Computed values

Within r2SCAN meta-GGA, Lu2Si2O7 (space group P21/c) (at 300 K) is found to have a lattice thermal conductivity κL in the a direction of 7.0 W/mK, a b-direction phonon thermal conductivity kph of 6.2 W/mK and a κL along c of 7.1 W/mK. As measured, Lu2Si2O7 (C2/m) has a thermal conductivity of 8.7 W/(m K) (polycrystal, 295 K, steady-state thermoreflectance) and a thermal conductivity of 4.4 W/(m K) (295 K).